1. Sr2ZrTiO6 in No. 87, neutral Sr vacancy, calculated in a cell of 40 atoms: r²SCAN+D3(BJ)-ATM total magnetization of the cell 2 μB, highest spin moment of any atom 0.108 μB
2. orthorhombic GeS, sheet, 2L: DFT (LDA) ionization energy 5.38 eV [expt.: GeS (orthorhombic layered, Pnma): ionisation energy 5.74 eV (XPS)]
3. rock-salt TaC, (001) surface, d_slab = 4.5 Å: PET-MAD-S 1.6 (machine-learned potential) surface energy σ 1.85 J m⁻² [expt.: TaC (phase not stated): mean surface energy 1.29 J/m² (1373 K)]
4. rock-salt TiC in Fm-3m, (001) surface, 8.6 Å film: DFT-PBEsol mean nearest-neighbour distance 2.109 Å, distance between the top and bottom atomic planes of the slab 6.538 Å, minimum nearest-neighbour distance 2.074 Å
5. CoPAs2Cl2 in No. 5: rev-vdW-DF2 V/N 21.5 Å^3/atom
6. B3 MgSe, (110) surface, d_slab = 8.4 Å: HSE06@PBE theoretical band gap 3.73 eV [expt.: bulk MgSe (zinc blende, F-43m): band gap 4.05 eV (300 K)]
7. ThRu3B2 in No. 191: DFT-PBEsol DOS near EF (about ±0.4 eV) 0.679 states/eV per atom, VRH shear modulus G 108.9 GPa, aggregate Young's modulus Y (VRH) 285.3 GPa, single-crystal elastic constant C11 418.2 GPa, single-crystal elastic constant C12 181.9 GPa, single-crystal elastic constant C13 162.1 GPa
8. Pt2SSe3 in No. 156: PBE+D3(BJ) V/N 19.0 Å^3/atom
9. Y2ScAlN4 in No. 8: DFT-PBE V/N 12.7 Å^3/atom
10. Ta2O5 in Cmmm, (010) surface, 19.5 Å film: DFT-PBE electron affinity χ 4.59 eV [expt.: Ta2O5 (phase not stated): electron affinity 3.3 eV]
11. GeSi5N8 in Pm, neutral N vacancy (site 5 of 8), 28-atom cell: DFT-PBE (remark: doubtful) total magnetization of the cell 0.498 μB, highest spin moment of any atom 0.090 μB
12. Janus SnSSe in No. 156, sheet, 1 ML: PBE+D3 (remark: doubtful) ionization energy 6.28 eV
13. low cristobalite (SiO2), (001) surface, d_slab = 21.1 Å: DFT-PBEsol mean nearest-neighbour distance 1.606 Å, distance between the top and bottom atomic planes of the slab 20.15 Å, minimum nearest-neighbour distance 1.519 Å
14. IrSn4 in Ccce, (110) surface, 5.6 Å film: DFT-PBE DOS near EF (about ±0.2 eV) 0.561 states/eV per atom
15. Ga3Al2As5 in No. 8, Ga-site Fe (site 1 of 3), substitution level 1/9: SCAN total magnetization of the cell 5 μB, highest spin moment of any atom 3.583 μB
16. Li2AgGe in No. 225: DFT-PBEsol lattice parameter along the a axis 6.178 Å, D_calc 5.474 g cm⁻³, mean nearest-neighbour distance 2.675 Å, minimum nearest-neighbour distance 2.675 Å
17. Ta2C, (10-10) film, ~8 Å thick, outermost Ta replaced by Ti: DFT-r2SCAN DOS near EF (about ±0.2 eV) 0.482 states/eV per atom, DOS spin polarization near EF 40.35 %
18. Al2O3, (100) film, ~12 Å thick, outermost Al replaced by In: HSE06@PBE theoretical smallest direct gap 4.765 eV
19. Sn2Si2Ge3C in No. 8: DFT-PBE V/N 22.1 Å^3/atom
20. Bi2Sb4TeSe8, sheet: DFT-HSE06 theoretical band gap 1.01 eV
21. MgSb2O6 in No. 136, (100) surface, d_slab = 9.5 Å: DFT (LDA) electron affinity χ 6.73 eV
22. wurtzite SiC, neutral H interstitial defect, C-rich limit, 48-atom supercell: DFT-r2SCAN defect formation energy 3.22 eV
23. PdSi in No. 198, (001) surface, d_slab = 4.9 Å: DFT-PBEsol (remark: doubtful: it includes the strain energy of another functional's geometry) surface energy σ 0.85 J m⁻²
24. TiMo in Cmmm, (010) surface, 13.8 Å film: DFT (LDA) DOS near EF (about ±0.2 eV) 1.130 states/eV per atom
25. TiSi3C4 in No. 156: TPSS (remark: doubtful: it includes the strain energy of another functional's geometry) heat of formation -0.26 eV per atom
26. Hf2GeSi3N8 in Cm: PET-MAD-S 1.6 (machine-learned potential) (remark: doubtful: the cell and its end members may not have kept one structure) energy of mixing ΔE_mix (reference states: Ge3Si3N8 and Hf3Si3N8, both in space group Imm2) 80.17 meV/atom
27. NbWCN in No. 156: DFT-PBEsol DOS near EF (about ±0.2 eV) 0.150 states/eV per atom
28. Sb3GaSe4Te2 in No. 8, sheet, 1 ML: PBE+D3(BJ) (remark: doubtful) electron affinity χ 4.27 eV
29. CdTe in No. 156, neutral Cd vacancy, calculated in a cell of 36 atoms: DFT-PBE total magnetization of the cell 0.000 μB, highest spin moment of any atom 0.000 μB
30. MgCd2Cl6 in P-31m, sheet, 1 layer: GLLB-SC (remark: doubtful) harmonic mean of the directional hole effective masses 1.605 mₑ
31. corundum-type In2O3 in R-3c, (0001) surface, 9.8 Å film: PBE0@PBE electron affinity χ 4.64 eV [expt.: In2O3 (Ia-3): electron affinity 4.5 eV]
32. Ga2O3 in No. 60: DFT-PBE heat of formation -1.76 eV per atom [expt.: Ga2O3 (C2/m): formation enthalpy -1080 kJ/mol (298 K)]